Computed values

ordered LiTa0.5Nb0.5O3 (No. 146) (P = 2 GPa) was studied in PBEsol0, where its calculated band-gap energy equals 5.77 eV.
Se (No. 152) was studied in r2SCAN meta-GGA (remark: doubtful: it relaxed to a cell whose proportions differ from the given one's by over 8%), where its calculated band-gap energy equals 1.30 eV. As measured, it has a band gap of 1.77 eV (hexagonal).
ordered W0.75Mo0.25O3 (No. 8) (P = 7.5 GPa) was studied in HSE06@PBE (remark: doubtful: the cells may differ in a second way, such as a distortion that only some of them made, so their differences needn't come from the stated change), where its calculated band-gap energy equals 2.86 eV.
Within WC, Cu2CoNi (P2/m) is found to have a calculated band-gap energy of 0.00 eV.
GaAl2As3 (Cm) was studied in DFT (PBEsol), where its calculated band-gap energy equals 1.35 eV.
Sr3GaN3 (No. 176) was studied in PBE0@PBE, where its calculated band-gap energy equals 2.15 eV.
Within DFT-LDA, MgSn7O8 (I4mm) is found to have a calculated band-gap energy of 0.00 eV.
Within B3LYP, ordered BaZr0.5Ti0.5O3 (No. 225) (under biaxial strain of +0.5% in the (001) plane) is found to have a calculated band-gap energy of 4.19 eV. When unstrained BaZr0.5Ti0.5O3 (alloy, Pm-3m) is measured, the band gap is 3.3 eV (diffuse reflectance).